Simulation summary

GeScSb3S7 (space group P3m1) by rVV10 → elastic stiffness constant C13 20.92 GPa, elastic stiffness constant C33 49.54 GPa, elastic stiffness constant C44 17.39 GPa
cubic TiAu (space group Pm-3m, #221), on the lattice of TiZn by MACE-MPA-0 (machine-learned potential) (remark: without LO-TO splitting) → ω_max(Γ) 188 1/cm
BaTiO3 (space group Amm2), +4.5% uniaxial strain along [100], other dimensions held by DFT-PBE (remark: without LO-TO splitting) → ω_max(Γ) 542 1/cm [observed: unstrained BaTiO3 (Amm2): highest zone-centre phonon 532 cm⁻¹ (Raman scattering)]
monoclinic Ni2PtPd (space group C2/m, #12), -3% biaxial strain in the (001) plane by DFT-PBEsol → cell volume per atom 12 Å^3/atom
rhombohedral TaSi3C3Sn (space group R3m, #160) by rev-vdW-DF2 → cell volume per atom 13 Å^3/atom
orthorhombic BAlAsSb (space group Pmm2, #25) by DFT-PBEsol (remark: doubtful: it includes the strain energy of another functional's geometry) → enthalpy of formation 0.2 eV/atom
tetragonal LiCuPbN2 (space group P-4m2, #115), at 8 GPa by DFT-PBEsol (remark: doubtful) → electronic density of states near the Fermi level (within about 0.2 eV) 0.126 states/eV per atom
tetragonal Ru2CoNiSi8 (space group P4mm, #99), at 12 GPa by DFT-PBE → cell length a 3.694 Å, c 11.62 Å, ρ_calc 5.704 g/cm^3, average nearest-neighbour interatomic distance 2.321 Å, shortest Si–X distance (X in the first shell) 2.255 Å, d_max from Si to its first coordination shell 2.715 Å
Cs2SnI6 (space group Fm-3m), -2% biaxial strain in the (001) plane by DFT-r2SCAN → strain energy 2.011 meV per atom, half-trace of the in-plane stress tensor (compression negative) -0.355 GPa
trigonal Ge2As2Te5 (space group P-3m1, #164), -2% biaxial strain in the (0001) plane by rev-vdW-DF2 → lattice strain Δd/d0 of the (0001) planes 2.279 %
BAlN2 (space group P-6m2) by r2SCAN0 → theoretical electronic band gap 5.1 eV
orthorhombic TiGeO4 (space group Cmmm, #65), on the lattice of HfGeO4 by GW (G0W0@PBEsol) → theoretical minimum direct band gap 2.299 eV
TaGe (space group F-43m) by DFT (LDA) → total DOS at the Fermi energy 0.827 states/eV per atom, average electron speed at the Fermi level 3.896 10⁵ m/s
1T-tantalum diselenide (space group P-3m1, #164) by r2SCAN+rVV10 → electronic density of states near the Fermi level (within about 0.2 eV) 0.521 states/eV per atom, average electron speed at the Fermi level 5.167 10⁵ m/s
molybdenum ditelluride (MoTe2), isolated sheet, +4% biaxial strain in its plane by DFT (LDA) → strain energy 35.90 meV per atom, mean in-plane 2D stress (positive = tensile) 4.016 N/m
Ba2In2O5 (space group Ima2), +1.5% uniaxial strain along [001], other dimensions held by MACE-MPA-0+D3(BJ) (machine-learned potential) → strain energy 1.759 meV per atom, uniaxial stress (tension positive) 2.123 GPa